When CuAlCl2Br2 [No. 8] (uniaxial strain ε = +2% along [010]) is calculated with HSE, the calculated lowest direct band-gap energy E_dir is 3.134 eV. As measured, unstrained CuAlCl2Br2 (alloy, P-42c) has an optical gap of 4.39 eV (diffuse reflectance onset).
When In2GaSb3 [No. 44] is calculated with DFT-LDA, the formation energy is -0.1 eV per atom.
When GdHgCd [No. 194] is calculated with GGA-PBE, the formation energy is -0.4 eV per atom.
We ran GGA-PBE on Mo [Im-3m] and found that its density is 10.08 g/cm3, its mean distance to the closest neighbouring atom is 2.738 Å, its lattice parameter a is 3.162 Å and its mean distance d_avg of the 8 nearest atoms from the Mo site is 2.738 Å. Experimentally, it has a density of 10.2 g/cm³ (bcc, 298 K) and a = 3.15 Å.
When ZrTiSi2 [No. 11] is calculated with MACE-MPA-0 (machine-learned potential) (remark: without LO-TO splitting), the top zone-centre optical mode is 376 cm-1.
When In4P2AsSb [No. 8] is calculated with r²SCAN, the shear modulus (VRH average) is 28.57 GPa, the Hill-averaged Young's modulus is 73.45 GPa, the polycrystalline Poisson's ratio ν (Hill average) is 0.286, the estimated Vickers hardness (empirical correlation) is 4.313 GPa, the polycrystalline longitudinal sound velocity is 4.279 km s⁻¹ and the transverse acoustic velocity v_T in polycrystalline form is 2.344 km s⁻¹.
When GaB2N2Sb [No. 8] (under an applied pressure of 2 GPa) is calculated with rVV10, the DOS within ~0.2 eV of E_F is 0.306 states/eV per atom.
We ran GGA-PBE on omega-phase titanium and found that its average volume per atom is 17 Å³ per atom. Experimentally, Ti (P63/mmc) has a volume of 17.66 Å³/atom (diffraction).
When Be2C [Fm-3m] is calculated with GGA-PBEsol, the lowest zone-center optical phonon frequency (negative if imaginary) is 647.9 cm-1.
When Pb2ZrSnO6 [No. 225] (lattice fixed to that of Ba2ZrSnO6) is calculated with r²SCAN, the mean distance to the closest neighbouring atom is 2.248 Å and the mean distance d_avg of the 12 nearest atoms from the Pb site is 2.948 Å.
When Ti6CN5 [No. 12] is calculated with GGA-PBEsol, the DOS within ~0.4 eV of E_F is 0.358 states/eV per atom.
We ran LAK on TaVCrC [No. 164] (under an applied pressure of 12 GPa) and found that its DOS within ~0.2 eV of E_F is 0.508 states/eV per atom.
We ran GGA-PBEsol on TiGe2O6 [No. 5] and found that its calculated lowest direct band-gap energy E_dir is 4.221 eV.
We ran GGA-PBEsol on Ge2Si [No. 31] and found that its calculated lowest direct band-gap energy E_dir is 0.448 eV.
When Na2PdC2 [No. 164] ((0001) biaxial strain, ε = -2%) is calculated with PET-OMat-S (machine-learned potential), the elastic strain energy is 3.444 meV per atom and the mean biaxial stress (tension positive) is -1.512 GPa.
We ran GFN1-xTB (tight binding) on CSi2 [No. 164] (remark: doubtful: it relaxed to a cell whose proportions differ from the given one's by over 8%) and found that its calculated E_gap is 0.0 eV.
When LiH [Fm-3m] (-1% uniaxial strain along [111]) is calculated with GGA-PBE, the ⟨ε_∞⟩ is 4.404 and the lowest zone-center optical phonon frequency (negative if imaginary) is 596.5 cm-1. Experiment gives unstrained LiH (Fm-3m) an electronic permittivity of 3.6 (table mostly at 300 K).
When MoSSe [No. 8] ((100) biaxial strain, ε = +1.5%) is calculated with r²SCAN, the calculated E_gap is 0.6 eV. Measurements on MoSSe (P3m1) find a band gap of 1.96 eV (film, 1 layer, 13 K, scanning tunnelling spectroscopy).
When a sheet of TeMoO6 is calculated with GGA-PBE, the DOS within ~0.2 eV of E_F is 0.129 states/eV per atom.
We ran HSE06@PBE on indium oxyfluoride [No. 70] and found that its calculated E_gap is 2.8 eV.
When Sc2InGaN4 [No. 139] ((001) biaxial strain, ε = +1.5%) is calculated with MACE-MPA-0 (machine-learned potential), the elastic strain energy is 5.126 meV per atom and the mean biaxial stress (tension positive) is 4.592 GPa.
We ran PET-MAD-S 1.6 (machine-learned potential) on NaGa3Al [No. 191] (remark: without LO-TO splitting) and found that its top zone-centre optical mode is 293 cm-1.
We ran PET-OMAD-S (machine-learned potential) on CdZnSe2 [P-4m2] and found that its shear modulus (VRH average) is 21.22 GPa, its Hill-averaged Young's modulus is 56.51 GPa, its single-crystal elastic constant C11 is 89.55 GPa, its single-crystal elastic constant C12 is 29.13 GPa, its single-crystal elastic constant C13 is 47.97 GPa and its single-crystal elastic constant C33 is 75.09 GPa.
We ran PET-MAD-S 1.6+D3(BJ) (machine-learned potential) on Hg4Zn4S3Te5 [No. 156] (remark: without LO-TO splitting) and found that its top zone-centre optical mode is 320 cm-1.
When FeCoPtNi [No. 47] is calculated with revTPSS (remark: doubtful: it includes the strain energy of another functional's geometry), the formation energy is -0.2 eV per atom.
When MoReP2Cl2 [Cm] is calculated with PBE+D3(BJ), the DOS within ~0.2 eV of E_F is 0.474 states/eV per atom.
When Ni3Sn [Fm-3m] is calculated with GGA-PBEsol, the formation energy is -0.2 eV per atom. As measured, Ni3Sn (LT, P63/mmc) has a formation enthalpy of -93.8 kJ/mol (298 K).
We ran PET-OMAD-S (machine-learned potential) on Ta3VS10 [Amm2] (remark: without LO-TO splitting) and found that its top zone-centre optical mode is 500 cm-1.
When SnGe4C [P3m1] is calculated with r²SCAN, the formation energy is 0.5 eV per atom.
When ThPdSn [No. 216] is calculated with GGA-PBEsol, the formation energy is -0.9 eV per atom.
When Pb3Ge7 [Cm] (on the lattice of Sn3Ge7) is calculated with GGA-PBE, the DOS within ~0.2 eV of E_F is 0.104 states/eV per atom.
When W2S3Te [No. 156] is calculated with DFT-LDA (remark: doubtful: it includes the strain energy of another functional's geometry), the formation energy is -0.8 eV per atom.